Sn$_3$GeSi$_2$N$_8$ (Pm, no. 6), +1.5% biaxial strain parallel to (010) / PBEsol / V/N: 14 Å3/atom
YInGa$_2$O$_6$ (R3, no. 146) / HSE06 / calculated bandgap energy: 4.2 eV
HfPtSi (F$\bar{4}$3m, no. 216), +1% biaxial strain parallel to (110) / PBE / wavenumber of the lowest-lying optical phonon at the Brillouin zone centre (negative if imaginary): 171.1 cm^-1 / direction-averaged optical dielectric constant: 15.76 / directionally averaged long-wavelength refractive index: 3.970
Ho$_3$NiGe$_2$ (Pnma, no. 62) / PBE / unit-cell parameter a: 11.31 Å / unit cell dimension b: 4.147 Å / lattice parameter c: 11.23 Å; vs experiment: a = 11.299, b = 4.153, c = 11.147 Å (polycrystal, 298 K, powder X-ray diffraction, on the paper's own axes)
Ge2BiInS5 (P3m1) / LDA (remark: doubtful: it includes the strain energy of another functional's geometry) / formation energy: -0.4 eV atom⁻¹
ordered CdS$_{0.5}$Se$_{0.5}$, atomically thin sheet, cell parameters taken from Sn$_2$SSe / HSE06 / EA: 4.6 eV
WPtNi (Imm2, no. 44) / SevenNet-0 (machine-learned potential) / V/N: 14 Å3/atom
Mo2Pd3 (Cmcm) / PET-OMAD-S (machine-learned potential) / B$_0$: 239 GPa
NbWSe$_4$, atomically thin sheet / PBEsol / unit-cell parameter a: 3.353 Å / unit cell dimension b: 5.801 Å / average nearest-neighbor distance: 2.536 Å / vertical distance between the top and bottom atoms: 3.402 Å
boron nitride, atomically thin sheet, in-plane ε$_{xx}$ = ε$_{yy}$ = +3% / r2SCAN / EA: 1.0 eV
Bi5SbS9, sheet / PBE / EA: 5.3 eV
IrCo$_2$Ag (P3m1, no. 156) / revPBE (remark: doubtful: it includes the strain energy of another functional's geometry) / formation energy: 0.2 eV atom⁻¹